Calculated properties

Q: What does PET-OMat-S (machine-learned potential) give for NaSbSeS (P2/m)?
A: The volume is 25.0 Å³/atom.

Task: estimate the GGA-PBEsol result for ScNiCu (Cmcm).
Answer: volume 14.2 Å³/atom

Q: What does r²SCAN give for ordered ScSe0.8S0.2 (Immm)?
A: The volume is 19.8 Å³/atom.

Task: estimate the PBEsol+U result for CmCl3 (P63/m).
Answer: volume 24.3 Å³/atom

Q: What does HSE give for indium orthoniobate (I41/a)?
A: The volume is 11.5 Å³/atom.
When InNbO4 (P2/c) is measured, the volume is 11.96 Å³/atom (diffraction).

Q: What does WC give for Ba2AgB2S6 (C2/m)?
A: The volume is 22.4 Å³/atom.

Q: What does EAM (force field) give for TiCuAg3Al (Amm2)?
A: The volume is 16.8 Å³/atom.

Task: estimate the r²SCAN result for Sr2CuAsO (P21/m).
Answer: volume 21.2 Å³/atom